Computed values

Task: estimate the HSE06@PBE result for NbNaO3 in R3m.
Answer: calculated min. direct gap 5.081 eV
When NbNaO3 (Pbcm) is measured, the smallest direct gap is 4.45 eV (295 K, spectroscopic ellipsometry).

Q: What does DFT (PBEsol) give for V6Na3N11 in P4bm (+3.6% (100) biaxial strain)?
A: The CBM effective mass is 1.61 m_0.

Q: What does PBE+U give for Co5SbO8 in R-3m?
A: The a is 5.985 Å and the c lattice constant is 15.22 Å.

Q: What does DFT (LDA) give for TiMoGe2 in P-6m2 (+2.4% biaxial strain in the (0001) plane, other dimensions held)?
A: The average DOS within approximately ±0.2 eV of the Fermi level is 0.639 states/eV per atom, the Fermi velocity averaged over the Fermi surface is 3.439 10⁵ m/s, the strain energy is 16.08 meV/atom and the average of the two in-plane principal stresses (tension taken as positive) is 6.931 GPa.